DFT results

GeSiN2O in Pc
functional: DD-r²SCANH
computed largest E<sub>g</sub> near the Fermi energy: 5.783 eV
computed energy gap between occupied and unoccupied states: 5.783 eV

trigonal Cd<sub>2</sub>MgS<sub>3</sub> in No. 156, neutral sulfur vacancy (next to 4 Cd), 24 atoms per supercell
functional: r²SCAN+D4
computed largest E<sub>g</sub> near the Fermi energy: 1.625 eV
computed energy gap between occupied and unoccupied states: 1.625 eV

tetragonal Al<sub>7</sub>P<sub>2</sub>As<sub>5</sub> in No. 119
functional: HSE
computed largest E<sub>g</sub> near the Fermi energy: 2.081 eV
computed energy gap between occupied and unoccupied states: 2.081 eV

tetragonal SiS<sub>2</sub>, substitutional indium on the silicon site, 1/16 substitution
functional: mBEEF
computed largest E<sub>g</sub> near the Fermi energy: 3.734 eV
computed energy gap between occupied and unoccupied states: 0.000 eV

rhombohedral Hg<sub>3</sub>MgS<sub>3</sub>Se in No. 160, neutral magnesium vacancy, 32 atoms per supercell
functional: r²SCAN
computed largest E<sub>g</sub> near the Fermi energy: 0.414 eV
computed energy gap between occupied and unoccupied states: 0.000 eV

zinc blende GaN, substitutional antimony on the gallium site, 1/16 substitution
functional: GGA-PBEsol
computed largest E<sub>g</sub> near the Fermi energy: 1.080 eV
computed energy gap between occupied and unoccupied states: 0.654 eV
lab value: undoped GaN (zincblende, F-43m): band gap 3.3 eV (0 K, direct)

La2S2Po in P-3m1
functional: r²SCAN
computed largest E<sub>g</sub> near the Fermi energy: 1.979 eV
computed energy gap between occupied and unoccupied states: 1.979 eV

BaRuSbO6 in P312, neutral H interstitial, 27-atom cell
functional: MS-B86bl
computed largest E<sub>g</sub> near the Fermi energy: 1.243 eV
computed energy gap between occupied and unoccupied states: 0.234 eV

Ga6AlP3As4 in Imm2, neutral As-on-P antisite (site 3 of 3), 28-atom cell
functional: r²SCAN
computed largest E<sub>g</sub> near the Fermi energy: 1.611 eV
computed energy gap between occupied and unoccupied states: 1.611 eV

triclinic Al<sub>2</sub>In<sub>5</sub>Sb<sub>7</sub> in No. 1
functional: MGGAC
computed largest E<sub>g</sub> near the Fermi energy: 1.640 eV
computed energy gap between occupied and unoccupied states: 1.640 eV

NaCaCrH6 in F-43m
functional: vdW-DF
computed largest E<sub>g</sub> near the Fermi energy: 2.031 eV
computed energy gap between occupied and unoccupied states: 2.031 eV

orthorhombic SnCa<sub>2</sub>O<sub>4</sub> in No. 55
functional: DFT-LDA
computed largest E<sub>g</sub> near the Fermi energy: 2.767 eV
computed energy gap between occupied and unoccupied states: 2.767 eV
lab value: band gap 5.05 eV

orthorhombic CuBa<sub>2</sub>F<sub>6</sub> in No. 64
functional: HSE
remark: doubtful
computed largest E<sub>g</sub> near the Fermi energy: 4.751 eV

monoclinic ordered GeS<sub>0.5</sub>Se<sub>1.5</sub> in No. 8, substitutional tellurium on the selenium site (site 3 of 3), 5.56% Te-doped
functional: DFT-LDA
computed largest E<sub>g</sub> near the Fermi energy: 0.806 eV
computed energy gap between occupied and unoccupied states: 0.806 eV

monoclinic Au<sub>2</sub>K<sub>3</sub>RbP<sub>2</sub> in No. 6
functional: GGA-PBEsol
computed largest E<sub>g</sub> near the Fermi energy: 0.808 eV
computed energy gap between occupied and unoccupied states: 0.808 eV

orthorhombic Cu<sub>2</sub>AgPS<sub>4</sub> in No. 31, substitutional gold on the copper site, 1/8 substitution
functional: HSE
computed largest E<sub>g</sub> near the Fermi energy: 2.559 eV
computed energy gap between occupied and unoccupied states: 2.559 eV

M'-TaYO<sub>4</sub> in No. 13, substitutional strontium on the yttrium site, 1/4 substitution
functional: HSE
computed largest E<sub>g</sub> near the Fermi energy: 5.108 eV
computed energy gap between occupied and unoccupied states: 0.000 eV
net spin magnetic moment per cell: 1 Bohr magnetons
maximum atom-resolved spin moment: 0.228 Bohr magnetons
lab value: undoped TaYO4 (P2/c): band gap 5.1 eV (powder, absorption edge and luminescence excitation)

TiSnPtS6 in Cm, neutral Pt interstitial, 27-atom cell
functional: r²SCAN+rVV10
computed largest E<sub>g</sub> near the Fermi energy: 0.382 eV
computed energy gap between occupied and unoccupied states: 0.000 eV

V2Se3 in Cm
functional: HSE
computed largest E<sub>g</sub> near the Fermi energy: 1.068 eV
computed energy gap between occupied and unoccupied states: 1.068 eV

tetragonal Ga<sub>2</sub>MgGeN<sub>4</sub> in No. 121
functional: HSE
computed largest E<sub>g</sub> near the Fermi energy: 3.470 eV
computed energy gap between occupied and unoccupied states: 3.470 eV

n = 2 Ruddlesden–Popper Ti<sub>2</sub>Sr<sub>3</sub>O<sub>7</sub>
functional: HISS
computed largest E<sub>g</sub> near the Fermi energy: 4.197 eV
computed energy gap between occupied and unoccupied states: 4.197 eV
lab value: band gap 3.14 eV (powder, UV-visible diffuse reflectance)

orthorhombic ordered In<sub>0.75</sub>Ga<sub>0.25</sub>As in No. 25
functional: r²SCAN+D3(BJ)-ATM
computed largest E<sub>g</sub> near the Fermi energy: 0.242 eV
computed energy gap between occupied and unoccupied states: 0.242 eV
lab value: In0.75Ga0.25As (alloy, F-43m): band gap 0.57 eV (13 K, photoluminescence)

tetragonal Ca<sub>2</sub>SrBaSb<sub>2</sub>O in No. 107, substitutional arsenic on the oxygen site, 1/5 substitution
functional: N12
computed largest E<sub>g</sub> near the Fermi energy: 0.298 eV
computed energy gap between occupied and unoccupied states: 0.000 eV

monoclinic V<sub>2</sub>CaO<sub>6</sub> in No. 12, substitutional lead on the vanadium site, 1/6 substitution
functional: LAK
remark: doubtful
computed largest E<sub>g</sub> near the Fermi energy: 1.507 eV